compound, space group, system, method, computed band gap [eV], lab value
Ni2PtTe3Se2S, P1, -, PBEsol+DMFT, 0.00, -
GaNbO4, P2/c, "(001) surface, 4.9 Å film", HISS+SOC, 5.10, -
SnBa3Cl2, -, "slab model of the (010) surface, about 10 Å thick (on the ordered crystal's own axes)", r²SCAN, 0.00, -
Al5Sc4Mg, P4/mmm, "(110)-oriented surface, 8.9 Å film", r²SCAN, 0.00, -
Rh3Cu, P-6m2, -, HSE06, 0.00, -
ZnSiO3, R3c, -, mBJ, 5.59, -
Cu4Ni5, I4/mmm, "(001)-oriented surface, 3.5 Å film", HSE06, 0.00, -
Ga4In8Sb9P3, Fmm2, -, HSE06, 0.44, -
ordered Sn0.75Ge0.25S0.25Se1.75, Cm, "ultrathin sheet, 1 layer", HISS, 1.43, -
HfZrIr6B, F-43m, -, HSE06, 0.00, -
VMnRbBr6, P312, "(11-20)-oriented surface, 6.7 Å film", r²SCAN, 1.18, -
GaPtBa2, R3m, "(11-20)-oriented surface, 4.5 Å film", r2SCAN+D3(BJ)-ATM, 0.00, -
HfZrBi, I4mm, "(110) surface, 13.2 Å film", HSE06, 0.00, -
BiPd4Pt, -, "slab model of the (010) surface, about 8 Å thick (on the ordered crystal's own axes), with Au for the outermost Pd", rMS-RPBEl, 0.00, -
NiPt3Si4, Pm, -, optB86b-vdW, 0.00, -
In3Mg2, R-3m, "(10-11)-oriented surface, 11.5 Å film", LDA, 0.00, -
VZnAgO4, I-4, "(100)-oriented surface, 10.1 Å film", HISS, 4.62, -
Al2PtBa, Cmcm, "(001)-oriented surface, 7.3 Å film", rMS-RPBEl, 0.00, -
W2Cr3, C2/m, -, HSE06, 0.00, -
PtAu, P4/nmm, -, HSE12s, 0.00, "Au0.5Pt0.5 (alloy): band gap = 0 eV (metallic, no gap)"
CuCo5Ti4, P4/mmm, -, HSEsol, 0.00, -
CaSnO3, R-3, "(10-11) surface, 9.1 Å film", HISS+SOC, 4.66, "bulk CaSnO3 (R-3): band gap = 4.4 eV (powder, optical absorption)"
BiIn6Ni4Sb, Amm2, -, LDA, 0.00, -
SnRh3, P63/mmc, "(10-10)-oriented surface, 14.5 Å film", r2SCAN+SOC, 0.00, -
ordered BaSn0.5Ge0.5O3, P21, -, r2SCANh, 4.13, -
Al2Te2S3, C2/m, -, HSE06+D3(BJ), 1.20, -
Si2As2O, Cmc21, -, PBEsol, 0.99, -
VNb2Si2, P4/mbm, -, r²SCAN, 0.00, -
Sr3SiO, Pnma, "(001) surface, 14.1 Å film", HSE06, 0.42, "bulk Sr3SiO (Pnma): band gap = 0.84 eV (powder, diffuse reflectance)"
TiCd2Li2, P4/m, -, LDA (VWN), 0.00, -
Al4RuFeTi2, P-4m2, -, ωB97X, 4.35, -
Pb4SnS4Se, Imm2, "(010) surface, 11.8 Å film", HISS+SOC, 1.49, -